| Formula | Space group | Case | Method | Mean atomic volume [Å^3/atom] | measured |
|---|---|---|---|---|---|
| Li4HgGe2O7 | #9 | - | r2SCAN | 11.4 | - |
| AcI3 | P63/m | - | r2SCAN | 43.2 | - |
| Ge3As2Te6 | #160 | - | rev-vdW-DF2 | 27.8 | - |
| RbLaZr7O16 | #146 | - | r2SCAN | 12.9 | - |
| Ba3Ca4H12Cl2 | #174 | - | r2SCAN | 16.1 | - |
| SiPCl | P63 | - | r2SCAN | 27.7 | - |
| Ga15BiSb16 | #217 | - | r²SCAN+rVV10 | 29.5 | - |
| HfTi2SnC2Sb | #10 | - | r2SCAN | 16.7 | - |
| In32GeBi30Te | #215 | - | r²SCAN+rVV10 | 37.5 | - |
| Hf5TaPt6In4Sb2 | #5 | - | r2SCAN | 21.2 | - |
| Tl8Al4Si2Te3Se11 | #1 | - | r2SCAN | 31.2 | - |
| TiMoSb | #139 | - | r2SCAN | 19.0 | - |
| Sc2Ni2In | #127 | - | r2SCAN | 16.9 | - |
| cubic barium fluoride | - | - | r²SCAN+rVV10 | 19.5 | volume 19.86 Å³/atom (diffraction) |
| LiY4AlSi2 | #12 | - | r2SCAN | 23.9 | - |
| Mg4Be6O(PO4)6 | #195 | - | r2SCAN | 12.1 | - |
| La6Ac2O10NF | P2/m | no spin | r2SCAN | 17.1 | - |
| boron oxide | #174 | treated as non-magnetic | r2SCAN | 14.3 | B2O3 (P3121): volume 9.05 Å³/atom (diffraction) |
| β-copper pyrovanadate | - | - | r²SCAN+U+rVV10 | 13.2 | volume 13.30 Å³/atom (diffraction) |
| GaAlAs2 | #186 | - | HSE06 | 23.0 | - |
| CuCdAlS3 | #8 | - | r2SCAN | 20.5 | - |
| BaPbZr2O6 | R3 | - | r2SCAN | 14.8 | - |
| CsZnScTe3 | #63 | - | r2SCAN | 34.6 | - |
| In3P6N13 | #160 | - | r2SCAN | 12.8 | - |
| Cs2Zn3S4 | #72 | - | r2SCAN | 25.7 | - |
| V2RuPd | #129 | - | r2SCAN | 13.9 | - |
| K2Ni(CN)2 | #136 | - | r²SCAN+rVV10 | 21.5 | - |
| LiRh8CuIn10 | #83 | - | r²SCAN+rVV10 | 16.4 | - |
| InGaAs2 | #31 | - | r²SCAN+rVV10 | 25.2 | - |
| Y4MgW2O12 | #12 | - | r2SCAN | 12.8 | - |
| Bi10MnTe7 | #164 | - | r²SCAN+rVV10 | 33.9 | - |
| CsNi14Al8P2 | #123 | - | r2SCAN | 13.4 | - |